Within hybrid DFT (HSE06), Sn$_2$BrF$_3$ [P$\bar{3}$m1] is found to have an average volume per atom of 24 Å³ per atom.
Within DFT (PBE), MoNbZrB$_7$ [R$\bar{3}$m] is found to have an average volume per atom of 9 Å³ per atom.
Within DFT (r2SCAN), Al$_3$Th [P6$_3$/mmc] is found to have an average volume per atom of 21 Å³ per atom.
When MgSO4 (Cmcm) is measured, the volume is 10.96 Å³/atom (4 K, diffraction). α-MgSO$_4$ was studied in hybrid DFT (HSE06), where its average volume per atom equals 12 Å³ per atom.
NiLi$_2$F$_6$ [P4$_2$/mnm] was studied in r2SCAN+rVV10, where its average volume per atom equals 10 Å³ per atom.
Al$_2$Pt$_2$Eu [P4/nmm] was studied in DFT (r2SCAN), where its average volume per atom equals 19 Å³ per atom.
As measured, BaC4O4 (I4/mcm) has a volume of 13.94 Å³/atom (diffraction). BaC4O4 [I4/mcm] was studied in PBE0, where its average volume per atom equals 14 Å³ per atom.
Within r2SCAN+rVV10, TiLiP$_2$S$_6$ [C2] is found to have an average volume per atom of 20 Å³ per atom.